Calculations on a neutral zinc antisite on the titanium site (next to 4 Ga and 8 Ti) in GaZnTi6 (P4/mmm) (32-atom host supercell, chemical potentials taken from the elemental phases) with r2SCAN yield a defect formation energy of 0.2 eV.
With PBEsol, we obtain for a (110)-oriented surface of Rb5Cl4I (I4/mmm) (10.1 Å slab) a surface energy γ of 0.1 J m⁻².
With HISS, we obtain for a (100)-oriented surface of Au2RhBa5 (Pbam) (9.0 Å slab) a theoretical electronic band gap of 0.0 eV.
With HSEsol, we obtain for the (11-20) surface of TiIrGe (P-6m2) (10.6 Å film) (remark: doubtful: it includes the strain energy of another functional's geometry) a surface energy γ of 2.4 J m⁻².
Calculations on Ni3CoPd2Ir2Si4 (Fmm2) with r2SCAN yield a crystal density of 10.60 g/cm^3, an average nearest-neighbor distance ⟨dNN⟩ of 2.303 Å, an a of 6.971 Å, a unit-cell parameter b of 7.021 Å, a unit-cell parameter c of 12.09 Å and an average nearest-neighbor distance around Ni (CN = 8) of 2.393 Å.
Calculations on MoTa3As3P (Cm) with PET-MAD-S 1.6 (machine-learned potential) yield a Voigt–Reuss–Hill shear modulus of 100.4 GPa, a Young's modulus (Voigt–Reuss–Hill average) of 251.1 GPa, a Hill-averaged Poisson ratio of 0.250, an isotropic aggregate VP of 5.197 km/s, a S-wave velocity of the polycrystalline material of 3.001 km/s and a Debye temperature from elastic wave velocities of 388.5 K.
With SCAN+rVV10, we obtain for strontium yttrium oxide (Cmcm) a theoretical maximum gap around the Fermi energy of 3.637 eV and a theoretical highest occupied to lowest unoccupied eigenvalue gap of 3.637 eV. When SrY2O4 (Pnma) is measured, the band gap is 6.1 eV (vacuum-ultraviolet reflectance).
With LDA, we obtain for SnZn2GeO6 (R3) a formation enthalpy of -1.9 eV atom⁻¹.
With HISS, we obtain for Ta substituting for Mg in Mg2VO4 (Fd-3m) (1 in 8) a DOS within ~0.4 eV of EF of 0.089 states/eV per atom, a spin polarization near EF of 100 %, a net spin magnetic moment per cell of 7 Bohr magnetons and a highest spin moment of any atom of 1.582 Bohr magnetons.
With LDA, we obtain for a calcium atom occupying a barium lattice site in CuBaAs (P2_13) (on 1 of 16 sublattice sites) (remark: doubtful: it includes the strain energy of another functional's geometry) a substitution energy E_sub of 0.3 eV.
With r2SCAN+SOC, we obtain for Cu2C2N2SeS (Pm) a reciprocal of the direction-averaged inverse hole effective mass of 0.662 m_0.
With optB88-vdW, we obtain for NiRh2Sc (P4/mmm) a DOS within ~0.4 eV of EF of 1.067 states/eV per atom.
Calculations on a silicon atom occupying a germanium lattice site in Ag2GeTe3 (Cc) (on 1 of 6 sublattice sites) with MS-B86bl (remark: doubtful: it includes the strain energy of another functional's geometry) yield a substitution energy E_sub of 0.1 eV.
With AM05, we obtain for the neutral zirconium vacancy in RhZrAs (F-43m) (periodic cell with 24 atoms) a theoretical maximum gap around the Fermi energy of 0.801 eV and a theoretical highest occupied to lowest unoccupied eigenvalue gap of 0.000 eV.
With MACE-MPA-0 (machine-learned potential), we obtain for a neutral interstitial oxygen atom in Ga4Ru4Ba3 (I-42m) (33-atom host supercell, chemical potentials taken from the elemental phases) a defect formation energy of -2.7 eV.
With HSE06, we obtain for a (110)-oriented surface of Ni8Pt (I4/mmm) (10.6 Å slab) (remark: doubtful: the cells may be in different spin or electronic states, so their differences needn't come from the stated change) a WF of 4.3 eV.
With r2SCAN, we obtain for an antimony atom occupying a tellurium lattice site in AcCsTe2 (R-3m) (with 7.14% antimony) (remark: doubtful: the cells may be in different spin or electronic states, so their differences needn't come from the stated change) a ⟨d⟩ from the doped site to its 3 NNs of 3.381 Å.
With PBEsol, we obtain for a (110)-oriented surface of NbZr2HfN4 (P4/mmm) (6.7 Å slab) a DOS within ~0.2 eV of EF of 0.459 states/eV per atom.
With HSE06, we obtain for an atomically thin sheet of Bi2Sb2Ga2Te9 an EA of 4.1 eV.
With vdW-DF3-opt1, we obtain for MoHfSb4 (Cm) (remark: doubtful: it includes the strain energy of another functional's geometry) a formation enthalpy of -0.2 eV atom⁻¹.
Calculations on an atomically thin sheet of PtHgCl6 (C2/m) (3-layer) with PET-OMat-S+D3(BJ) (machine-learned potential) yield an energy of cleavage of 0.3 J m⁻².
With HSE06, we obtain for the (010) surface of SrYAgSTe2 (Cmcm) (7.1 Å film) an average nearest-neighbor distance ⟨dNN⟩ of 2.710 Å, a distance between the top and bottom atomic planes of the slab of 5.036 Å and a shortest interatomic distance of 2.667 Å.
With PBEsol+D3(BJ), we obtain for AuCaSrP (Cm) (remark: doubtful: the gap is so narrow that the bands may be crossed or inverted) a theoretical electronic band gap of 0.1 eV.
Calculations on the (10-10) surface of SrAu2AgZn2 (P-3m1) (15.4 Å film) with PET-MAD-S 1.6 (machine-learned potential) yield a surface energy γ of 1.0 J m⁻².